Simulation summary

Cs2SeBr6 (Fm-3m) (-1.2% uniaxial strain along [111]) was studied in PBEsol, where its unit-cell parameter a equals 10.65 Å, its density ρ equals 4.528 g/cm³, its average nearest-neighbour interatomic distance equals 2.837 Å, its distance from bromine to the closest atom in its first coordination shell equals 2.577 Å, its d_max from Br to its first coordination shell equals 2.577 Å and its mean transverse normal strain equals 0.274 %.
Within SCAN, MgZnO2 (P-4m2) (-2% biaxial strain in the (001) plane) is found to have a strain energy E_s of 4.000 meV per atom and an average of the two in-plane principal stresses (tension taken as positive) of -2.332 GPa.
Within LDA, monoclinic As2Cl2PtTa (Pm) (on the lattice of TaPtAs2Br2) is found to have a density of states N(E) averaged over approximately E_F ± 0.2 eV of 0.346 states/eV per atom.
Within SevenNet-0 (machine-learned potential), orthorhombic NbO8TaV2 (C222) (-3% biaxial strain in the (001) plane) is found to have an average volume per atom of 12.6 Å^3/atom.
Within PBEsol, SnSi3C4 (P-43m) is found to have an average volume per atom of 11.6 Å^3/atom.
Experimentally, Mo0.5W0.5Se2 (monolayer, P63/mmc) has an optical gap of 1.57 eV (monolayer, 300 K, photoluminescence). trigonal MoSe4W (P-3m1) was studied in HSE06@PBE, where its theoretical band gap E_g equals 1.31 eV.
Within PBEsol, monoclinic Cs6Se6SnZn (Cm) is found to have a conduction-band effective mass of 0.39 m_e.
In the lab, Al9Ir2 (P21/c) shows a = 6.378 Å (X-ray diffraction, on the paper's own axes). Within PBE, monoclinic Al9Ir2 (P2_1/c) (-2.4% uniaxial strain along [001]) is found to have a unit-cell parameter a of 6.422 Å, a cell length b of 6.505 Å, a c-axis length of 8.554 Å, a density ρ of 5.852 g/cm³, an average nearest-neighbour interatomic distance of 2.529 Å and a distance from iridium to the closest atom in its first coordination shell of 2.459 Å.